Simulation summary

HSE06+D3 gives TiP-type molybdenum monocarbide a bulk modulus of 397 GPa.

r²SCAN+D3 predicts that chalcopyrite ZnSnAs2 (space group I-42d) has a bulk modulus of 65 GPa.

revPBE predicts that FeGe(OH)6 (space group P1) has a bulk modulus of 61 GPa. Experiment gives FeGe(OH)6 (tetragonal stottite, P42/n) a bulk modulus of 78.4 GPa (single crystal, 300 K, high-pressure single-crystal X-ray diffraction).

SCAN gives PbCrO4 (lead chromate) (space group P21/c) a bulk modulus of 51 GPa. Experiment gives PbCrO4 (P21/c) a bulk modulus of 57 GPa (powder, 295 K, X-ray diffraction in a diamond cell).

DFT-r2SCAN predicts that trippkeite (copper(II) metaarsenite) has a bulk modulus of 34 GPa.

RPBE predicts that EuO (space group Fm-3m) has a bulk modulus of 86 GPa. Experiment gives it a bulk modulus of 118 GPa (high-pressure compression).

PBE+D3 gives CaTiSiO5 (space group C2/c) a bulk modulus of 128 GPa. In experiments on it, the bulk modulus is 131.4 GPa (titanite A2/a, isothermal, high-pressure A2/a phase, fit to data above 3.6 GPa, K' fixed at 4, high-pressure X-ray diffraction).

rev-vdW-DF2 predicts that spinel tin nitride has a bulk modulus of 165 GPa. Measurements on it find a bulk modulus of 149 GPa (γ, spinel, equation of state).

DFT-r2SCAN gives dhcp La (space group P63/mmc) a bulk modulus of 23 GPa. Measurements on La (P63/mmc) find a bulk modulus of 24.8 GPa.

MS2 predicts that Ta4AlC3 MAX phase has a bulk modulus of 251 GPa. In experiments on Ta4AlC3 (P63/mmc), the bulk modulus is 261 GPa (powder, anvil cell compression).

vdW-DF2 predicts that NaCaB5O6(OH)6·5H2O (space group P-1) has a bulk modulus of 36 GPa.

r²SCAN0 predicts that rock-salt europium(II) sulfide has a bulk modulus of 54 GPa. As measured, EuS (Fm-3m) has a bulk modulus of 61 GPa (high-pressure compression).

PBE+D3 predicts that rutile germania (space group P42/mnm) has a bulk modulus of 217 GPa. When it is measured, the bulk modulus is 250 GPa (rutile type).

HSEsol gives CoBr2 (cobalt bromide) (space group P-3m1) a bulk modulus of 14 GPa. Experimentally, it has a bulk modulus of 24.9 GPa.

DFT-PBE predicts that perovskite YTiO3 (space group Pnma) has a bulk modulus of 183 GPa. Measurements on it find a bulk modulus of 163 GPa (orthorhombic perovskite (GdFeO3 type), 295 K, synchrotron powder XRD in diamond-anvil cell).

B3LYP predicts that C15 ZrCr2 (space group Fd-3m) has a bulk modulus of 84 GPa. Experimentally, it has a bulk modulus of 162 GPa (C15).

HSEsol predicts that Ni3P (trinickel phosphide) (space group I-4) has a bulk modulus of 224 GPa. In experiments on Ni3P (I-4), the bulk modulus is 195 GPa (schreibersite, 298 K, isothermal, 3rd-order Birch-Murnaghan fit, powder and single-crystal data combined, synchrotron XRD compression).

r²SCAN+D4 gives rock-salt niobium nitride a bulk modulus of 330 GPa. Measurements on it find a bulk modulus of 292 GPa (single crystal, from measured single-crystal elastic constants).

SCAN predicts that chalcopyrite zinc germanium phosphide has a bulk modulus of 86 GPa. When it is measured, the bulk modulus is 79 GPa (energy-dispersive x-ray diffraction in a diamond anvil cell).

AM05 gives CoPt3 (space group Pm-3m) a bulk modulus of 253 GPa.

RPBE gives alpha-PbAlO(BO3) a bulk modulus of 64 GPa.

r²SCAN+D3 gives strontiofluorite (strontium fluoride) a bulk modulus of 76 GPa. As measured, SrF2 (Fm-3m) has a bulk modulus of 71.4 GPa (adiabatic).

PBEsol, Reuss's bound at 300 K, on the crystal relaxed again in that predicts that CaFeSi2O6 (space group C2/c) has a bulk modulus of 106 GPa. As measured, it has a bulk modulus of 117 GPa (monoclinic clinopyroxene, single crystal, 300 K, single-crystal XRD in diamond anvil cell).

PBEsol, Reuss's bound, as under hydrostatic pressure predicts that orthorhombic indium vanadate has a bulk modulus of 76 GPa. Measurements on it find a bulk modulus of 69 GPa (powder, synchrotron X-ray diffraction in a diamond-anvil cell).